| formula | space group | system | theory | remark | result | measured |
|---|---|---|---|---|---|---|
| DyNa$_{2}$Cl$_{5}$ | P2$_{1}$/c, monoclinic | - | r2SCAN+rVV10 | 4f levels left out | computed minimum vertical gap between the valence and conduction bands 5.39 eV | - |
| rutile SnO2 | P42/mnm | - | the study of doping limits (r2SCAN, against HSE06's band edges) | - | n-type doping limit below the conduction band minimum -2.45 eV; p-type Fermi-level pinning energy above the valence-band maximum 0.57 eV | - |
| InCdAgS$_{3}$ | P1, triclinic | - | DD-RSH-CAM with spin-orbit coupling | - | offset of the lowest direct gap above the band gap calculated with DD-RSH-CAM 0.00 eV | - |
| Gd2Cu3 | Cmce | - | r2SCAN | - | magnetic moment per atom 3.1 μ_B/atom | - |
| orthorhombic FeCaO$_{3}$ | - | - | r2SCAN+U | - | largest local moment 3.65 μB; J$_{s}$ 0.87 T; abs((N_↑ − N_↓)/(N_↑ + N_↓)) at E$_{F}$ 100 %; energetic preference for ferromagnetism over the lowest-lying alternative ordering 15 meV per magnetic atom | ordered moment 3.5 μB (for Fe, the larger of two Fe moments, in a spiral model, at 15 K, by neutron diffraction, on a powder) |
| PbSbF$_{9}$ | C2/c, monoclinic | - | optB86b-vdW | - | magnetic moment per atom 0.0 μ_B/atom | - |
| Al2O3: α-Al2O3 with 2 C, 1 O and 1 Si added, and 3 Al removed, in charge state +1, structure a51dac | - | - | r2SCAN | - | ΔE vs. initial structure -9.27 eV | - |
| Ge: germanium with 2 C and 1 P added, and 4 Ge removed, in charge state +1, structure bd302f | - | - | r2SCAN | - | ΔE vs. initial structure -0.66 eV | - |
| hBN:C [C_B at (0,-1), (1,-1), (1,1) + C_N at (0,-2), (0,0), (1,0)] | - | - | PBE | - | zero-phonon line energy 1.825 eV; total HR factor (S) 2.02; Stark dipole moment 12.6 D; T$_{1}$ energy above the ground state 1.50 eV | - |
| Zn3PI3 | Pm | - | r2SCAN+rVV10 | - | magnetic moment per atom 0.0 μ_B/atom | - |
| InGeI$_{3}$ | Pna2$_{1}$, orthorhombic | - | r2SCAN+rVV10 | - | formation energy per atom -0.4 eV atom⁻¹ | - |
| LaPtSi | I41md | - | r2SCAN | - | volume 22 Å3/atom | - |
| cubic CsSrBr3 | Pm-3m | - | HSE06 | - | computed minimum vertical gap between the valence and conduction bands 5.66 eV | - |
| CeB2 | P6/mmm | (10-10) surface | PBE | - | work function Φ 2.2 eV | - |
| Na$_{3}$PO$_{4}$ | R3c, rhombohedral | ion: Na, by: vacancy | the learned potential PET-MAD (on structures that it relaxed and DFT didn't) | - | activation energy for Na vacancy hopping (machine-learned force field) 0.03 eV; ML-potential V_Na diffusion barrier E$_{mig}$ for transport in all three directions 0.43 eV | - |
| AcNaPo$_{2}$ | R-3m, rhombohedral | - | HSE06 | - | computed band-gap energy 1.9 eV | - |